crystal, symmetry, system, theory, remark, result, experimental value
Ru2Rh, Cmcm, -1% biaxial strain in the (100) plane, r²SCAN, -, "density of states within about 0.2 eV of the Fermi level 0.800 states/eV per atom; energy relative to the unstrained cell 5.928 meV/atom; mean in-plane stress, positive in tension -6.880 GPa", -
TiFeO3, R3m, -, vdW-DF-C09, -, largest spin moment on one atom 3.337 μB, "TiFeO3 (ilmenite, R-3): ordered moment 4 μB (for Fe)"
WMo2ReS8, Imm2, -, rev-vdW-DF2, -, density of states within about 0.4 eV of the Fermi level 0.235 states/eV per atom, -
double perovskite LiLa2RuO6, -, biaxially strained by -2.25% in the (010) plane, PW91, -, largest spin moment on one atom 1.689 μB, "unstrained LiLa2RuO6 (P21/c): ordered moment 2.2 μB (powder, for Ru, neutron diffraction)"
SnGeSTe, R3m, -, revTPSS, doubtful: the gap is so narrow that the bands may be inverted, mean electron mass 0.15 m_e, -
Mg2Br3I, P3m1, -, HSE06@PBE, -, calculated smallest direct gap 3.967 eV, -
PtAl4, Ccce, -, vdW-DF, "doubtful: the k-mesh, or the interpolation on it, may be too coarse", density of states within about 0.2 eV of the Fermi level 0.400 states/eV per atom, -
Hf3TiW8, R3m, -0.8% uniaxial strain along [0001], PET-OMat-S (machine-learned potential), -, volume 18.1 Å³/atom, -